First-principles data

Formula & Symmetry & Case & Method & Remark & Theoretical band gap [eV] & experiment \\
\hline
MgGa5O8 & F-43m & - & PBEsol & - & 0.00 & - \\
Ni3B & Cmcm & - & HSE06 & - & 0.00 & Ni3B (Pnma): band gap = 0 eV (a metal, no gap) \\
KTlSe$_{2}$ & #140 & - & PBEsol & - & 1.01 & - \\
(001) Mg$_{4}$Pt$_{2}$Ga$_{3}$ surface & #12 & 10.9 Å thick layer & LDA & - & 0.00 & - \\
(100) Cd$_{3}$Hg$_{2}$S$_{3}$Se$_{2}$ surface & #5 & 14.1 Å thick layer & HSE06 & - & 1.65 & - \\
(001) In$_{2}$HfO$_{5}$ surface & #63 & 10.7 Å thick layer & HISS+SOC & - & 4.43 & - \\
reidite (zirconium orthosilicate) & - & - & HSE06 & - & 5.94 & ZrSiO4 (I41/amd): band gap = 7.1 eV (estimate from synchrotron-excited luminescence spectra) \\
Rb$_{2}$TlAs & #38 & - & SCAN & - & 0.33 & - \\
Zr$_{2}$WCr$_{3}$ & #166 & - & PBEsol+DMFT & - & 0.00 & - \\
Li2O & P42/mnm & (001) surface, 4.6 Å film & evGW0@r2SCAN & doubtful & 5.78 & bulk Li2O (Fm-3m): band gap = 8.0 eV (single crystal) \\
(11$\bar{2}$0) Sc$_{4}$RhAu$_{2}$Ag surface & #166 & 4.7 Å thick layer & PBEsol & - & 0.00 & - \\
Bi$_{5}$SbS$_{2}$Te$_{7}$ & #8 & freestanding sheet, 2L & HISS & - & 1.25 & - \\
IrIn3 & Pnma & (010) surface, 12.5 Å film & HSE06 & - & 0.00 & bulk IrIn3 (P42/mnm): band gap = 0 eV (metallic, no gap) \\
(11$\bar{2}$0) TaWC$_{2}$ surface & #187 & 5.9 Å thick layer & HSEsol & - & 0.00 & - \\
Sc$_{10}$Bi$_{5}$Sb$_{3}$Te$_{2}$ & #38 & - & r2SCAN & - & 0.00 & - \\
(10$\bar{1}$0) Rh$_{2}$Pd$_{7}$ surface & #162 & 8.2 Å thick layer & HSE06 & - & 0.00 & - \\